Calculated properties

According to r2SCAN+D3(BJ), Hf3ReS8 (Pmm2) has a mean atomic volume of 20.7 Å³ per atom. According to DFT-PBE, NaAgClBr (R3m) has a mean atomic volume of 24.4 Å³ per atom. At the rSCAN level, VGa2 (P6_422, hexagonal) shows a mean atomic volume of 14.9 Å³ per atom. According to DFT-PBE, LaPb2NbO6 (Pmm2, orthorhombic) has a mean atomic volume of 18.3 Å³ per atom. According to DFT-PBEsol, CuInAsCl (I2_12_12_1, orthorhombic) (ε_biax = +3.6% in the (001) plane) has a mean atomic volume of 24.4 Å³ per atom. In the lab, CdO (Fm-3m) shows a volume of 12.94 Å³/atom (diffraction). According to r2SCAN+D4, CdO (P4_2/mnm, tetragonal) has a mean atomic volume of 17.0 Å³ per atom. According to PET-OMAD-S (machine-learned potential), B4N3Sb (P3m1, trigonal) has a mean atomic volume of 8.7 Å³ per atom. According to DFT-PBE, AuSn8Sb (C222, orthorhombic) (ε_biax = +1.5% in the (001) plane) has a mean atomic volume of 28.7 Å³ per atom. At the PET-OMat-S (machine-learned potential) level, Ge2SiN4 (Cc, monoclinic) shows a mean atomic volume of 11.0 Å³ per atom. At the DFT (r2SCAN) level, TiMoC (P3m1) shows a mean atomic volume of 12.6 Å³ per atom. At the revTPSS level, HfSn3O6 (P4/mmm, tetragonal) (pressurized to 2 GPa) shows a mean atomic volume of 13.5 Å³ per atom. According to PET-OMat-S (machine-learned potential), Mg6Zn2AlN (P4/mmm, tetragonal) has a mean atomic volume of 21.6 Å³ per atom.